Ga5FeOs4 in P4/mmm, tetragonal, (110) plane strained biaxially by -1.6% by DFT-PBEsol => unit cell dimension a 2.995 angstrom, lattice constant c 14.58 angstrom, density 14.80 g/cc, mean nearest-neighbour (NN) spacing 2.536 angstrom, minimum distance from Fe to its nearest neighbors 2.475 angstrom, longest Fe–X distance (X = first-shell neighbor) 2.527 angstrom
Sn3Ge2Si3 in P3m1, trigonal by DFT (r2SCAN) => unit cell dimension a 4.146 angstrom, lattice constant c 13.94 angstrom, density 4.688 g/cc, mean nearest-neighbour (NN) spacing 2.512 angstrom, minimum distance from Sn to its nearest neighbors 2.565 angstrom, longest Sn–X distance (X = first-shell neighbor) 2.724 angstrom
HfCu2P2 in P-3m1, trigonal, (0001) plane strained biaxially by -1.5% by DFT (r2SCAN) => unit cell dimension a 3.725 angstrom, lattice constant c 6.201 angstrom, density 8.189 g/cc, mean nearest-neighbour (NN) spacing 2.351 angstrom, minimum distance from P to its nearest neighbors 2.278 angstrom, longest P–X distance (X = first-shell neighbor) 2.641 angstrom [experiment: unstrained HfCu2P2 (P-3m1): a = 3.799, c = 6.16 Å (powder)]
CuLa2N3 in Immm, orthorhombic, (100) plane strained biaxially by +1.2% by DFT (r2SCAN) => unit cell dimension a 3.613 angstrom, lattice parameter b 3.972 angstrom, lattice constant c 12.76 angstrom, density 6.955 g/cc, mean nearest-neighbour (NN) spacing 2.165 angstrom, minimum distance from Cu to its nearest neighbors 1.986 angstrom